Simulation summary

InSc₂Se [R-3m, no. 166] by DFT-PBEsol => single-crystal elastic constant C13 61.30 GPa, single-crystal elastic constant C33 119.4 GPa, single-crystal elastic constant C44 57.37 GPa, ν_VRH 0.284, longitudinal sound velocity v_l (polycrystalline) 4.839 km/s, speed of sound (shear waves, polycrystal) 2.659 km/s
Ni₆Sc₂B [Fm-3m, no. 225], ε_[110] = +1.6%, uniaxial by DFT-r2SCAN => ρ_calc 7.100 g/cm³, mean nearest-neighbour (NN) spacing 2.110 Å, minimum first-shell coordination distance d_min of Sc 2.622 Å, longest Sc–X distance (X = first-shell neighbor) 2.698 Å, mean lateral strain ε_lat -0.780 %
Pd2Ni2SnGe [C2/m] by DFT-PBEsol => a-axis length 13.44 Å, b 5.156 Å, c-axis lattice parameter 5.300 Å, ρ_calc 9.979 g/cm³, mean nearest-neighbour (NN) spacing 2.440 Å, ∠(a, c) of the conventional cell 109.1 deg
AlAuF₅ [P4/n, no. 85] by rVV10 => atomic volume 15 Å^3/atom
Ni₉TiZrY [R3m, no. 160], biaxially strained by +2% in the (0001) plane, cell otherwise fixed by DFT-HSE06 => calculated VBM–CBM gap 0.0 eV
Sn₃STe₂ [Cm, no. 8] by PET-OMat-S (machine-learned potential) => formation enthalpy -0.3 eV atom⁻¹
CuBS2 [I-42d], +3.38% shear strain between [110] and [001] by DFT-HSE06 => calculated minimum direct band gap 2.746 eV, strain energy E_s 4.203 meV per atom, shear component of the stress tensor 2.828 GPa; vs experimental value: unstrained CuBS2 (I-42d): band gap 3.61 eV (powder, UV-Vis diffuse reflectance)
PdMn₇N₂ [P4/mmm, no. 123] by DFT-HSE06 (remark: not the ground state; doubtful) => largest local spin magnetic moment μ_spin 3.853 Bohr magnetons
ZnSc₂GdN [P4/mmm, no. 123] by LDA+U => net magnetization 1.5 μ_B/atom
FePtPd2 [P3m1] by SevenNet-l3i5 (machine-learned potential) => formation enthalpy 0.0 eV atom⁻¹
CaNi2Pd2Al6 [Amm2], on the lattice of CaNi2Pd2Ga6 by DFT-r2SCAN => N(E) within ~0.4 eV of E_F 0.368 states/eV per atom
C₄H₇I₂NTe₂ [Cc, no. 9] by DFT-HSE06 (remark: doubtful) => hole conductivity effective mass (directional harmonic mean) 3.451 m_0
WMo2S2Se2Te2 [P3m1], -2% biaxial strain in the (0001) plane by PET-OMat-S+D3(BJ) (machine-learned potential) => strain energy E_s 11.94 meV per atom, average in-plane stress (tensile positive) -4.734 GPa
AlY₄Sb₅ [I4/m, no. 87] by DFT-PBEsol => N(E) within ~0.2 eV of E_F 0.337 states/eV per atom
FeCsSb [P4/nmm, no. 129], pressure: 8 GPa by OFR2 => N(E) within ~0.2 eV of E_F 0.774 states/eV per atom, largest local spin magnetic moment μ_spin 2.155 Bohr magnetons
TiZrSi [P-62m, no. 189] by SevenNet-l3i5 (machine-learned potential) => atomic volume 18 Å^3/atom
famatinite-type In₀.₇₅Ga₀.₂₅As, ε_[001] = -3%, uniaxial by DFT-r2SCAN => strain energy E_s 4.297 meV per atom, uniaxial stress σ (positive in tension) -1.618 GPa
Al₂CrNb₃Ge₂ [P3m1, no. 156] by PET-OMat-S (machine-learned potential) (remark: not the ground state) => formation enthalpy -0.1 eV atom⁻¹
Ti2Co3Al2 [R3m] by vdW-DF-cx (remark: doubtful) => calculated VBM–CBM gap 0.0 eV
SnNi₂Pd [P4/mmm, no. 123] by PET-OMat-S (machine-learned potential) => VRH shear modulus G 63.31 GPa, Young's modulus E in the Hill approximation 167.6 GPa, single-crystal elastic constant C11 226.1 GPa, single-crystal elastic constant C12 121.4 GPa, single-crystal elastic constant C13 130.8 GPa, single-crystal elastic constant C33 205.3 GPa
Pb₂GeF₈ [C2/m, no. 12] by WC => calculated minimum direct band gap 4.555 eV
PbTi₃ [Cmcm, no. 63] by WC => N(E) within ~0.2 eV of E_F 1.067 states/eV per atom
AsSe [P2₁/c, no. 14] by HSE06+D3(BJ) => calculated VBM–CBM gap 1.8 eV; vs experimental value: AsSe (amorphous): optical gap 1.55 eV (298 K, glass; edge at 15% transmission, 0.178 cm thick (absorption about 8 cm-1), optical transmission)
Pd₆FeHf [P4/mmm, no. 123], -0.8% biaxial strain parallel to (001) by DFT-HSE06 => N(E) within ~0.2 eV of E_F 0.199 states/eV per atom, spin polarisation of the electronic states near the Fermi level 0.67 %, largest local spin magnetic moment μ_spin 3.906 Bohr magnetons
Co₄Rh [I4/m, no. 87] by DFT-r2SCAN => N(E) within ~0.2 eV of E_F 0.831 states/eV per atom, spin polarisation of the electronic states near the Fermi level -67.12 %, largest local spin magnetic moment μ_spin 1.942 Bohr magnetons
ordered Cu₄Sn₀.₅Ge₀.₅ [P422, no. 89], ε_[110] = -0.5%, uniaxial by DFT-r2SCAN => mean lateral strain ε_lat 0.176 %
Cs₂N₂F [C2/m, no. 12] by DFT-r2SCAN => ρ_calc 4.021 g/cm³, mean nearest-neighbour (NN) spacing 2.256 Å, a-axis length 7.795 Å, b 4.237 Å, c-axis lattice parameter 8.432 Å, ∠(a, c) of the conventional cell 111.9 deg
Ir3Cu2 [R-3m] by PET-OMat-S (machine-learned potential) => minimum optical phonon frequency ω_min at the Γ point (imaginary modes negative) 46.75 cm⁻¹
NaLiZnO2 [P3m1], -2.4% uniaxial strain along [0001] by DFT-r2SCAN => hole conductivity effective mass (directional harmonic mean) 1.241 m_0, strain energy E_s 2.114 meV per atom, uniaxial stress σ (positive in tension) -2.461 GPa
V2GaS4 [I41/amd], -1% uniaxial strain along [110] by DFT-HSE06 (remark: doubtful: the run may have ended in a false, metastable or unconverged electronic or spin state) => calculated VBM–CBM gap 0.0 eV
Sn₃CGe₂ [P-4m2, no. 115] by MACE-MPA-0 (machine-learned potential) => single-crystal elastic constant C44 33.50 GPa, ν_VRH 0.325, calculated Vickers hardness (empirical relation) 4.233 GPa, longitudinal sound velocity v_l (polycrystalline) 4.303 km/s, speed of sound (shear waves, polycrystal) 2.190 km/s, Debye characteristic temperature from elastic data 252.2 K
TaFeSr₂O₆ [Fm-3m, no. 225] by DFT-r2SCAN (remark: doubtful: two programs disagree under PBEsol) => VRH shear modulus G 98.08 GPa, Young's modulus E in the Hill approximation 248.3 GPa, single-crystal elastic constant C11 304.9 GPa, ν_VRH 0.266, longitudinal sound velocity v_l (polycrystalline) 6.783 km/s, speed of sound (shear waves, polycrystal) 3.830 km/s